Calculated properties

Within PW91, Al2Ca [No. 227] (using the CaIr2 cell parameters) is found to have an electronic density of states near the Fermi level (within about 0.2 eV) of 0.446 states/eV per atom.
In experiments on W (Im-3m), the volume is 15.85 Å³/atom (diffraction). W was studied in GGA-PBEsol, where its V/N equals 15.7 Å^3/atom.